Calculated properties

Compound  Space group  Case  observed  Functional  Remark  Result
Si2CN4  Aea2  (100) surface, 11.0 Å film  -  LDA  -  CBM depth below vacuum 3.30 eV
rhombohedral ordered InP0.2As0.8  R3m, no. 160  -  -  PET-MAD-S 1.6 (machine-learned potential)  -  minimum optical phonon frequency ω_min at the Γ point (imaginary modes negative) 31.02 1/cm
monoclinic Sn4Ge10SiC  Pm, no. 6  -  -  AM05  -  calculated electronic band gap 0.00 eV
Sr4Mg2P3Cl3  C2/m  -  -  GGA-PBEsol  -  volume 27.8 Å³/atom
cubic AlN  Fm-3m, no. 225  -  AlN (P63mc): volume 10.43 Å³/atom (diffraction)  PET-OMAD-S (machine-learned potential)  -  volume 8.3 Å³/atom
monoclinic ordered Ga0.2Al0.8P0.8As0.2  Cm, no. 8  -  -  MACE-MPA-0 (machine-learned potential)  -  elastic-constant Debye temperature T_D 458.3 K
hexagonal CaGaGe  P63/mmc, no. 194  neutral vacant Ge site, simulation box of 36 atoms  -  GGA-PBEsol  -  density of states N(E) averaged over approximately E_F ± 0.4 eV 0.273 states/eV per atom
cubic Ca3MgF8  Pm-3m, no. 221  -  -  r2SCAN+D4  doubtful: it includes the strain energy of another functional's geometry  formation energy from the elements -4.11 eV per atom